InZnMoF6 (space group P312, #149), neutral interstitial copper atom, 27-atom cell by OFR2 => total spin magnetic moment of the cell 10 Bohr magnetons, largest atomic spin magnetic moment 2.550 Bohr magnetons
wurtzite-stannite CdCu2SiS4, gold incorporated on the silicon sublattice, 1 in 4 by LDA (remark: doubtful: it includes the strain energy of another functional's geometry) => substitutional energy 3.49 eV
Ga2ZnSr2(010) slab (space group C2/m, #12), 9.4 Å film by r2SCAN => near-Fermi-level density of states (DOS, window half-width ≈ 0.2 eV) 0.565 states/eV per atom
Mo2WTa2S10, neutral tungsten-on-tantalum antisite (site 1 of 2) in a sheet, 30-atom cell, from the pure elements by mBEEF (remark: doubtful: it includes the strain energy of another functional's geometry) => E_form 0.83 eV
Sc2S3 (space group R-3c), (10-10) surface, 7.4 Å film by PBEsol => conduction band minimum below the vacuum level 4.64 eV
InMn4Hf (space group F-43m, #216), neutral indium-site vacancy, 24-atom cell by r2SCAN => near-Fermi-level density of states (DOS, window half-width ≈ 0.4 eV) 0.624 states/eV per atom, electron spin polarization in an energy window around EF -22.18 %, largest atomic spin magnetic moment 3.723 Bohr magnetons
HfZr3Ti4Mn4Ru4 (space group P-43m) by MACE-MPA-0 (machine-learned potential) => formation energy -0.42 eV per atom
V2Ta2C3 (space group P-1, #2), hafnium incorporated on the tantalum sublattice, 1 in 10 by HSE06 => near-Fermi-level density of states (DOS, window half-width ≈ 0.4 eV) 0.364 states/eV per atom
Al2YInN4 (space group P3m1, #156), neutral yttrium-on-indium antisite, under +3% of biaxial strain in the (0001) plane (on the ordered crystal's own axes), 32-atom cell, from the pure elements by LDA (remark: doubtful: it includes the strain energy of another functional's geometry) => E_form -3.18 eV
Sc2GaTe (space group Cmcm), (110) surface, 8.0 Å film by MS0 (remark: doubtful: it includes the strain energy of another functional's geometry) => surface energy γ 1.30 J m-2
Ge2C (space group I41/amd), (110) surface, 11.0 Å film by rMS-RPBEl => vacuum work function 4.96 eV
Pt3FeV2(010) slab (space group Cmmm, #65), 11.3 Å film by r²SCAN+rVV10 (remark: not the ground state; doubtful: the cells may be in different spin or electronic states, so their differences needn't come from the stated change) => vacuum work function 4.64 eV
Al2AuMg8(001) slab (space group Immm, #71), 14.3 Å film by rev-vdW-DF2 (remark: doubtful) => near-Fermi-level density of states (DOS, window half-width ≈ 0.2 eV) 0.389 states/eV per atom
MgO2 (space group Pa-3), (110) surface, 5.1 Å film by HISS => calculated energy band gap 4.69 eV; vs measured: MgO2 (Pa-3): optical gap = 4.41 eV (nanostructure, UV-Vis absorption)
VTiZr2N4 (space group R3m, #160), iron incorporated on the vanadium sublattice, 1 in 4 by PBEsol (remark: doubtful: the cells may differ in a second way, such as a distortion that only some of them made, so their differences needn't come from the stated change) => near-Fermi-level density of states (DOS, window half-width ≈ 0.4 eV) 0.435 states/eV per atom
omega-WB2, germanium incorporated on the tungsten sublattice, 1 in 16 by r2SCAN => near-Fermi-level density of states (DOS, window half-width ≈ 0.4 eV) 0.291 states/eV per atom
ZrCs2Cl4Br2 (space group C2/m, #12), neutral bromine-site vacancy, 36-atom cell, from the pure elements by PBEsol => E_form 3.21 eV
MnIr3 (space group Pm-3m), (111) surface, 4.4 Å film by HSE06 (remark: doubtful: it includes the strain energy of another functional's geometry) => surface energy γ 1.98 J m-2
Cr3Si-type V3Ge, chromium incorporated on the germanium sublattice, 1 in 8 by r2SCAN => substitutional energy 1.52 eV
AgNi2Sc (space group P4/mmm, #123), lutetium incorporated on the scandium sublattice, 25% Lu by rev-vdW-DF2 (remark: doubtful: differences from other cells or methods may come from unequal k-meshes, smearings or other settings) => near-Fermi-level density of states (DOS, window half-width ≈ 0.4 eV) 0.412 states/eV per atom
GaZnCuIr(100) slab (space group I-4m2, #119), 7.6 Å film by r2SCAN => vacuum work function 4.49 eV
PtMnBaO6 (space group P312, #149), neutral interstitial hydrogen atom, 27-atom cell by TASK => total spin magnetic moment of the cell 4.003 Bohr magnetons, largest atomic spin magnetic moment 2.951 Bohr magnetons
cation-ordered wurtzite WZn3N4, tantalum incorporated on the tungsten sublattice, 1 in 4 by HSE06 => calculated widest gap in the density of states around EF 3.663 eV, calculated E_LUMO − E_HOMO 0.000 eV; vs measured: undoped WZn3N4 (Pmn21): band gap = 4.0 eV (powder, diffuse reflectance)
La4Sr(101) slab (space group I4/mmm, #139), 11.0 Å film by optB88-vdW (remark: doubtful) => near-Fermi-level density of states (DOS, window half-width ≈ 0.2 eV) 1.774 states/eV per atom